compound	symmetry	system	measured	theory	remark	result
(100) ordered RhGe₀.₅Si₀.₅ surface	Pmn2₁, no. 31	film thickness 4.8 Å	-	DFT (PBE)	-	surface energy γ 1.6 J m⁻²
Sc3InSi4O14	C2	-	-	DFT (PBEsol)	-	avg. distance from In to its 6 NNs 2.170 Å; avg. distance from Sc to its 6 NNs 2.120 Å
YScInN3	Imm2	(010) surface, 7.0 Å film	-	HSE06 hybrid DFT	-	electron affinity (EA) 2.1 eV
cadmium oxide	-	(110) thin film, t ≈ 14 Å, outermost Cd atoms replaced with Cu	-	DFT-LDA	-	mean density of states in a window of roughly ±0.2 eV centred on EF 0.343 states/eV per atom
(100) α-rubidium tetrafluoroaluminate surface	P4/mbm, no. 127	film thickness 7.8 Å	-	DFT (PBE)	-	electron affinity (EA) 1.5 eV
ReMoW₂Se₈	Pmm2, no. 25	As atom occupying a Se lattice site (site 1 of 4), site fraction 1/16	-	r2SCAN+D3(BJ)	-	energy of substitution 1.2 eV
beta-GaAlO3	C2/m	(100) surface, 17.7 Å film	-	HSE06@PBE	-	ionization energy 8.2 eV
platinum	-	neutral single vacancy, vs. pure elements, 27 atoms/cell	Pt (Fm-3m): vacancy formation energy = 1.4 eV (quenched-in resistivity)	MS2	doubtful: it includes the strain energy of another functional's geometry	E_form 1.2 eV
Hf2NbN3	Immm	(001) surface, 9.5 Å film	-	DFT (PBE)	doubtful: it includes the strain energy of another functional's geometry	surface energy γ 2.7 J m⁻²
NbCoPb	F-43m	-	-	MACE-MPA-0 (machine-learned potential)	-	ΔEf 0.1 eV atom⁻¹
ZnNiLa₂O₆	R3̄, no. 148	neutral La-on-Ni antisite defect, vs. pure elements, 40 atoms/cell	-	DFT (PBEsol)	doubtful	E_form -1.0 eV
(010) tungsten diphosphide surface	Cmc2₁, no. 36	film thickness 16.7 Å	-	DFT (PBEsol)	-	surface energy γ 1.7 J m⁻²
(110) niobium phosphide surface	I4₁md, no. 109	film thickness 3.5 Å	-	DFT (PBEsol)	-	surface energy γ 2.4 J m⁻²
Mg₃Au	P6₃/mmc, no. 194	-	-	WC	-	mean density of states in a window of roughly ±0.4 eV centred on EF 0.324 states/eV per atom
C15b Laves phase SnCu₄Mg	-	-	a = 7.042 Å	DFT (PBEsol)	-	unit-cell edge length a 6.970 Å
orthorhombic germanium monosulfide	-	free-standing 2D crystal, 1-layer	GeS (orthorhombic layered, Pnma): ionisation energy = 5.74 eV (XPS)	HSE06@PBE	-	ionization energy 5.3 eV
AgCuS	Cmcm	(100) surface, 7.8 Å film	-	vdW-DF-C09	-	ionization energy 5.6 eV
thallium tetrafluoroaluminate	P4/mmm, no. 123	O atom occupying a F lattice site (1-fold site), O doping level: 6.25%	-	DFT (PBE)	-	net μ_spin per cell 1 μB; largest single-site spin moment (m_max) 0.384 μB
SnSi3	Cmcm	(001) surface, 4.0 Å film, hydrogen-capped	-	HSE06@PBE	-	calculated band gap Eg 2.7 eV
monoclinic zirconia	P2₁/c, no. 14	-	band gap = 5.5 eV	PBE0@PBE	-	calculated band gap Eg 6.3 eV
LaB₅C	P4mm, no. 99	-	-	DFT (PBE)	-	unit-cell edge length a 4.165 Å; c 3.953 Å
SnSb	P4/mmm	(110) surface, 8.7 Å film	-	PW91	-	surface energy γ 0.4 J m⁻²
ordered Mo₀.₅W₀.₅Te₂	C2/m, no. 12	free-standing 2D crystal, number of layers: 2	-	rVV10	-	electron affinity (EA) 3.9 eV
ZrTiN2	C2/m	-	-	DFT (PBE)	-	unit-cell edge length a 10.40 Å; lattice constant b 3.138 Å; c 5.451 Å; interaxial angle β in the conventional cell 99.98 °
YInSi2O7	C2	-	-	SevenNet-l3i5 (machine-learned potential)	-	ΔEf -2.7 eV atom⁻¹
ordered Hg₀.₅Zn₀.₅Se	P6₃mc, no. 186	-	-	DFT (PBEsol)	without LO-TO splitting	top zone-centre optical mode 227 cm^-1
chalcopyrite CdGeAs2	I-42d	(110) surface, 16.8 Å film	bulk CdGeAs2 (I-42d): band gap = 0.54 eV (298 K)	DFT (PBE)	-	calculated band gap Eg 0.5 eV
(100) mercury telluride surface	I4̄m2, no. 119	film thickness 14.7 Å	HgTe (F-43m): work function = 5.9 eV	r2SCAN+rVV10	-	E_vac − EF 4.6 eV
Al₄ZnLiNi₄Fe₂	Pm, no. 6	-	-	DFT (PBE)	-	ΔEf -0.4 eV atom⁻¹
(112̄0) rhombohedral molybdenum diboride surface	-	film thickness 6.0 Å	-	r2SCAN meta-GGA	-	mean density of states in a window of roughly ±0.2 eV centred on EF 0.420 states/eV per atom
Si2CGe	P3m1	-	-	DFT (PBEsol)	-	unit-cell edge length a 3.409 Å; c 5.942 Å; D_calc 3.909 g/cm3; mean nearest-neighbor separation 2.031 Å; minimum atomic pair distance r_min 1.907 Å
(101̄0) Al₃In₃SbP₂As₃ surface	P31m, no. 157	film thickness 6.2 Å	-	r2SCAN meta-GGA	-	ionization energy 5.5 eV